Simulation summary

## RaPbF₆ (R3̄)
r2SCAN results
volume per atom: 15.9 Å³/atom

## LiMoBeB₃ (Pmm2)
r2SCAN results
volume per atom: 9.0 Å³/atom

## Ta₃Sb₅O₁₆ (P1)
r2SCAN results
volume per atom: 13.6 Å³/atom

## Rb3Li3As2 (R-3m)
r2SCAN+rVV10 results
volume per atom: 30.4 Å³/atom

## BaSrCdSb₂ (Cmc2₁)
r2SCAN+rVV10 results
volume per atom: 35.0 Å³/atom

## YThRu₄ (F4̄3m)
r2SCAN results
volume per atom: 18.1 Å³/atom

## YPtP (P6̄m2)
r2SCAN results
volume per atom: 19.0 Å³/atom

## KAu2As (P4/nmm)
r2SCAN results
volume per atom: 26.4 Å³/atom

## cadmium indium telluride (I4/m)
r2SCAN+rVV10 results
volume per atom: 34.8 Å³/atom
experiment: CdIn2Te4 (I-4): volume = 34.10 Å³/atom (diffraction)

## KInC₂O₆ (C2/c)
HSE06 results
volume per atom: 17.0 Å³/atom

## Cs2Pb3Te3Cl2 (I4/mmm)
r2SCAN+rVV10 results
volume per atom: 36.5 Å³/atom

## Li₂AgFeF₆ (R3)
r2SCANh results
volume per atom: 11.4 Å³/atom

## In₃AlAs₂Te₃ (Cm)
HSE06 results
volume per atom: 32.0 Å³/atom

## Li₂NiSb (F4̄3m)
r2SCAN results
volume per atom: 14.2 Å³/atom

## PtInTe (F4̄3m)
PBEsol results
volume per atom: 23.2 Å³/atom

## LiCaAu₂ (Fm3̄m)
r2SCAN results
volume per atom: 20.3 Å³/atom

## copper germanium sulfide (Cmc2₁)
HSE06 results
volume per atom: 18.7 Å³/atom

## BaSrSi₄ (P6/mmm)
r2SCAN results
volume per atom: 23.8 Å³/atom

## LaPS (Pnma)
r2SCAN+rVV10 results
volume per atom: 22.7 Å³/atom

## dysprosium oxytelluride (C2/c)
HSE06 results
volume per atom: 19.2 Å³/atom
experiment: Dy2O2Te (I4/mmm): volume = 19.09 Å³/atom (diffraction)

## ThRhPd₂ (P4/mmm)
r2SCAN results
volume per atom: 17.9 Å³/atom

## Be₇P₂Se₄ (P6₃/mmc)
r2SCAN+rVV10 results
volume per atom: 15.8 Å³/atom

## PdCdSb (F-43m)
r2SCAN results
volume per atom: 21.9 Å³/atom

## BiSb (P4/mmm)
vdW-DF-cx results
volume per atom: 31.4 Å³/atom